Calculated properties

According to PET-OMAD-S+D3(BJ) (machine-learned potential), InGa5Te3Se3 in Cm, #8 (+2% uniaxial strain along [010], other dimensions held) (remark: without LO-TO splitting) has a highest Γ-point phonon frequency of 285 cm-1.
According to MACE-MPA-0 (machine-learned potential), In3Ga2P3Bi2 in R3m, #160 (on the lattice of In3Ga2P3Sb2) (remark: without LO-TO splitting) has a highest Γ-point phonon frequency of 345 cm-1.
At the PBEsol level, LaRhBN in P4/nmm, #129 (remark: doubtful) shows an electron-phonon resistivity at 300 K of 16.8 μΩ-cm.
At the HSE06 level, Ta2MoN3 in R32 shows a heat of formation of -0.95 eV per atom.
At the PBEsol level, MnGa2In6 in P-62m, #189 (remark: doubtful: it relaxed to a cell whose proportions differ from the given one's by over 8%) shows a DOS near EF (about ±0.2 eV) of 0.556 states/eV per atom, a degree of spin polarisation around EF of -45.32 % and a largest atomic spin magnetic moment of 3.263 μ_B.
At the r2SCAN+D3(BJ)-ATM level, RbBa2O6At in R-3, #148 shows a static relative permittivity of 12.2.
Experimentally, LiNbO3 (R3c) has a volume of 10.55 Å³/atom (diffraction). At the r2SCAN level, ferroelectric LiNbO3 in R3c, #161 shows an atomic volume of 10.6 Å³/atom.
According to r2SCAN, CuIn2AsTe2 in I-4m2, #119 (remark: doubtful) has a lattice thermal conductivity κL along c at 300 K of 6.771 W/m-K.
According to HSE06, Ga2GeSe in I-42d, #122 has an atomic volume of 24.0 Å³/atom.
According to LDA, FeCo3Ni2 in P2/m, #10 (remark: doubtful: it includes the strain energy of another functional's geometry) has a heat of formation of 0.03 eV per atom.
Measurements on unstrained ScPd2Sn (BiF3 type, Fm-3m) find a band gap of 0 eV (a metal, no gap). According to PBEsol+SOC, full-Heusler ScPd2Sn (+3% uniaxial strain along [001]) has a theoretical band gap Eg of 0.00 eV.
In experiments on Mg3NSb (Pm-3m), the smallest direct gap is 1.3 eV (film, 295 K, optical absorption onset). According to TASK, Mg3NSb in Pm-3m (-0.8% biaxial strain in the (001) plane) has a theoretical direct gap Eg,dir of 1.956 eV.
At the HSE06 level, BaCaBiAsO6 in R3 shows an atomic volume of 13.8 Å³/atom.
According to BEEF-vdW, TiMoN in P4/nmm, #129 has a DOS near EF (about ±0.4 eV) of 0.580 states/eV per atom.
At the r2SCAN+SOC level, HfZrAuAg in P4mm, #99 shows a DOS near EF (about ±0.2 eV) of 0.512 states/eV per atom and an avg. Fermi velocity vF of 4.650 10⁵ m/s.
According to GAM, K2TlInI4 in P2/m, #10 has a conduction-band effective mass of 0.40 mₑ.